Stillinger-Weber (force field) gives Cd2Zn2Se3Te [P3m1] a volume of 26 A^3/atom.
r2SCAN gives Al3 As1 B4 N6 [R3m, rhombohedral] (-0.8% (0001) biaxial strain) a volume of 9 A^3/atom.
LDA predicts that Zn3Sn5 intermetallic [Pmmm, orthorhombic] has a volume of 22 A^3/atom.
PET-OMat-S (machine-learned potential) predicts that LaNiGa3 intermetallic [I4mm, tetragonal] (+0.75% uniaxial deformation along [001]) has a volume of 19 A^3/atom.
LDA+U predicts that SnHfO4 (tin hafnium oxide) [Cc, monoclinic] (remark: doubtful: it relaxed to a cell whose proportions differ from the given one's by over 8%) has a volume of 24 A^3/atom.
MACE-MPA-0 (machine-learned potential) predicts that FeRuCo16 intermetallic [C2/m, monoclinic] has a volume of 11 A^3/atom.
r2SCAN gives Cd4HgZnSe6 (cadmium mercury zinc selenide) [P3m1, trigonal] a volume of 28 A^3/atom.
SCAN predicts that PbZn4Te5 [I4/mmm] has a volume of 26 A^3/atom.
PET-OMat-S (machine-learned potential) gives BaLaTi2N5 (barium lanthanum titanium nitride) [P4/mmm, tetragonal] (+1.5% uniaxial deformation along [001]) a volume of 15 A^3/atom.
r2SCAN predicts that Au6In2Ag [C2/m] has a volume of 19 A^3/atom.
PBEsol gives Ba2CuOsO6 [I4/m] (-3% biaxial strain in the (001) plane) a volume of 13 A^3/atom.
When BaVS3 (P63/mmc) at ambient pressure is measured, the volume is 21.97 Å³/atom (diffraction). mBEEF gives barium vanadium sulfide [Pm-3m, cubic] (at a pressure of 4 GPa) (remark: doubtful) a volume of 21 A^3/atom.
BEEF-vdW gives Mo3 S6 Te2 Ti1 [P3m1, trigonal] (-0.8% (0001) biaxial strain) a volume of 21 A^3/atom.
Experimentally, Lu2O3 (I213) has a volume of 14.02 Å³/atom (diffraction). PET-MAD-S 1.6+D3(BJ) (machine-learned potential) predicts that Lu2O3 [Cmcm] has a volume of 12 A^3/atom.
r2SCAN predicts that VIrCoGe (vanadium iridium cobalt germanide) [P4mm, tetragonal] has a volume of 13 A^3/atom.
PET-OMat-S (machine-learned potential) predicts that TiFe3Tl2 [P4/mmm] has a volume of 17 A^3/atom.